Calculations on orthorhombic Ba₂AuO₃ in Immm with r2SCAN meta-GGA yield a crystal density of 7.795 g/cc, a nearest-neighbor distance averaged over all atoms of 2.279 Å, a lattice parameter a of 3.764 Å, a unit cell dimension b of 4.444 Å, a length of lattice vector c of 13.24 Å and an average of the 4 shortest interatomic distances from the Au site of 2.149 Å.
Calculations on L21 NbFe₂Al with LC-ωPBE yield an average volume per atom of 12.2 Å³ per atom.
Calculations on CaTi2S5 in C2 with r²SCAN0 yield an average volume per atom of 21.4 Å³ per atom.
Calculations on orthorhombic Fe₄Zn₃GaAl₄ in Imm2 with HSE06 hybrid DFT yield a calculated E_gap of 0.00 eV.
Calculations on tetragonal MoSi in P4/nmm with r2SCAN meta-GGA yield a lowest optical-branch frequency at the BZ center (negative for an imaginary mode) of 225.3 cm-1, an e-ph resistivity at 300 K (I ∥ ab) of 14.58 μΩ·cm, a phonon-limited resistivity along the c axis at 300 K of 21.16 μΩ·cm, an EPC constant λ of 0.232 and an electronic MFP λ_e (T = 300 K) of 11.76 nm.
With DFT (PBEsol), we obtain for tetragonal CuInTe₂ in I4̄2d a K_0 of 51 GPa. In experiments on it, the bulk modulus is 45 GPa (at room temperature).
Calculations on CsNaCdS2 in I-4m2 with PET-OMAD-S (machine-learned potential) (remark: without LO-TO splitting) yield a highest-frequency Γ mode without LO–TO splitting of 291 cm-1.
With r2SCAN meta-GGA, we obtain for monoclinic ordered Rb₀.₅Cs₀.₅IO₃ in Pm a calculated E_gap of 3.29 eV.
With r2SCAN meta-GGA, we obtain for monoclinic Li₂CdSnSeSTe₂ in Cm (remark: without LO-TO splitting) a highest-frequency Γ mode without LO–TO splitting of 367 cm-1.
Calculations on monoclinic La₂YF₃Br₆ in C2/m with r²SCAN+D3(BJ)-ATM yield an average high-frequency dielectric constant of 3.041 and a polarization-averaged long-wavelength refractive index of 1.744.
With HSE06 hybrid DFT, we obtain for trigonal TiTa₂Si₂C₅ in P3m1 a lowest optical-branch frequency at the BZ center (negative for an imaginary mode) of 54.51 cm-1.
With CAM-B3LYP, we obtain for CsNaPbF6 in P312 a calculated E_gap of 8.89 eV.
With r2SCAN meta-GGA, we obtain for tetragonal Ru₂AgNi in P4mm an E_form of 0.28 eV atom⁻¹.
Calculations on Cd2Ga2O5 in R3m (on the lattice of Cd2In2O5) with DFT-LDA yield an electronic density of states near the Fermi level (within about 0.2 eV) of 0.382 states/eV per atom.
With r2SCAN meta-GGA, we obtain for rhombohedral InAlO₃ in R32 a crystal density of 5.980 g/cc, a nearest-neighbor distance averaged over all atoms of 1.970 Å, a lattice parameter a of 5.181 Å, a length of lattice vector c of 13.61 Å and an average of the 6 shortest interatomic distances from the Al site of 1.952 Å.
Calculations on HfTi2Te6 in P-31m (-1% biaxial strain in the (0001) plane) with rVV10 (remark: without LO-TO splitting) yield a highest-frequency Γ mode without LO–TO splitting of 236 cm-1.